Computed values

* MgPb3S2SeTe in I4mm, +0.8% uniaxial strain along [110]: PBEsol median of the optical transition energies 2.694 eV, strain-induced change in total energy 0.301 meV per atom, σ (uniaxial, tension positive) 0.454 GPa
* YAl2GaN4 in Cmmm: r2SCAN mean atomic volume 10.3 Å³ per atom
* Sr2RuCuZn6 in C2/m, +3% biaxial strain in the (001) plane, other dimensions held: BEEF-vdW density of states within about 0.2 eV of the Fermi energy 0.429 states/eV per atom, strain-induced change in total energy 11.21 meV per atom, mean in-plane stress (negative in compression) 2.570 GPa
* WN in P63mc, (0001) in-plane biaxial strain of +1.6%: PBEsol mean atomic volume 10.2 Å³ per atom [experiment: unstrained WN (P-6m2): volume 10.23 Å³/atom (diffraction)]
* ordered ZnSe0.5S0.5 in Pmc21: r2SCAN direction-averaged hole mass mh (harmonic mean) 0.424 m_e, median of the optical transition energies 6.377 eV
* C2Cl2FNS in P212121, +3.6% biaxial strain in the (001) plane: rVV10 strain-induced change in total energy 2.113 meV per atom, mean in-plane stress (negative in compression) 0.428 GPa
* ScRhGeAl4 in P4/mmm: HSE06 mean atomic volume 16.8 Å³ per atom
* ScB3N4 in P-43m, P-42m order: r2SCAN (remark: doubtful: a label or description may not fit the structure that was computed) calculated bandgap 3.32 eV
* LaCuF6 in R-3m: r2SCAN mean atomic volume 11.9 Å³ per atom
* SbNO2F6 in Cmmm, at 2 GPa: DD-r2SCANH calculated bandgap 9.76 eV
* C9H5N in P-1, -1.5% biaxial strain in the (010) plane: HSE06+D3(BJ) (remark: doubtful) direction-averaged hole mass mh (harmonic mean) 3.095 m_e
* TiAg2Al in Fm-3m: EAM (force field) elastic tensor component C11 99.15 GPa, elastic tensor component C12 102.6 GPa, elastic tensor component C44 52.52 GPa